Within HSE06, the (110) face of tetragonal Pt₂FeW (P4/mmm) (3.8 Å film) is found to have a theoretical band gap of 0.00 eV.
Within HSE06, monoclinic Sn₃InPt₂Sr₂ (Cm) is found to have a theoretical band gap of 0.00 eV.
The (110) face of cubic ZnCoY₂ (Fm3̄m) (12.0 Å film) was studied in r²SCAN, where its theoretical band gap equals 0.00 eV.
Within HSEsol, hexagonal MnHf₃Sc₃TeSe (P6̄) is found to have a theoretical band gap of 0.00 eV.
orthorhombic AlBiO₃ (Pnma) was studied in r²SCAN, where its theoretical band gap equals 2.86 eV.
The (100) face of monoclinic Sc₄GeO₈ (C2/m) (10.1 Å film) was studied in HSEsol, where its theoretical band gap equals 5.62 eV.
The (010) surface of Ba2N2F (C2/c) (4.1 Å film) was studied in r²SCAN, where its theoretical band gap equals 0.00 eV.
Within HSE06, the (311) face of Pt (3.5 Å film) is found to have a theoretical band gap of 0.00 eV. In experiments on bulk Pt (Fm-3m), the band gap is 0 eV (a metal, no gap).
Within LDA, orthorhombic Zn₂CdTe₃ (Imm2) is found to have a theoretical band gap of 0.71 eV.
triclinic CoFe₅ (P1̄) was studied in HISS, where its theoretical band gap equals 0.00 eV.
Within LDA, cubic Ir₂Ba (P4₃32) is found to have a theoretical band gap of 0.00 eV.
monoclinic CoRh₃Zr₄ (Pm) was studied in HSE06, where its theoretical band gap equals 0.00 eV.
orthorhombic Nb₅Ta₃Sc (Imm2) was studied in GGA-PBEsol, where its theoretical band gap equals 0.00 eV.
Within HSE06, the (110) surface of LaHS2 (P21/m) (10.1 Å film) is found to have a theoretical band gap of 3.40 eV.
The (010) face of monoclinic Nb₂Mg₂O₇ (C2/m) (8.7 Å film) was studied in optPBE-vdW, where its theoretical band gap equals 3.86 eV.
Within HSE12s+SOC, triclinic Hg₄Rb₃Cs (P1) is found to have a theoretical band gap of 0.00 eV.
The (112̄0) face of rhombohedral Sn₂AsTe (R3m) (8.2 Å film) was studied in vdW-DF-cx, where its theoretical band gap equals 0.00 eV.
Within r²SCAN, the (11-20) surface of Ga5P2Sb3 (R3m) (6.2 Å film) is found to have a theoretical band gap of 0.43 eV. When GaP0.40Sb0.60 (alloy, zinc blende, F-43m) is measured, the band gap is 1.04 eV (film, 300 K, spectroscopic ellipsometry).
trigonal CdZn₅Mg₃Se₉ (P31m) was studied in GGA-PBEsol, where its theoretical band gap equals 1.32 eV.
A nanosheet of hexagonal YFBr₂ (P6₃/mmc) (3 layers) was studied in rev-vdW-DF2, where its theoretical band gap equals 3.78 eV.
Within LDA, TaNi2Te2 (Pnma) is found to have a theoretical band gap of 0.00 eV.
The (100) face of monoclinic MgBa₂B₂S₆ (C2/m) (5.0 Å film) was studied in MGGAC, where its theoretical band gap equals 3.04 eV.
The (101̄0) face of hexagonal CuTi₆Te₂ (P6̄2m) (18.3 Å film) was studied in HSE06, where its theoretical band gap equals 0.00 eV.
Within HSE06, the (010) face of orthorhombic GaAgSr₂ (Amm2) (4.5 Å film) is found to have a theoretical band gap of 0.00 eV.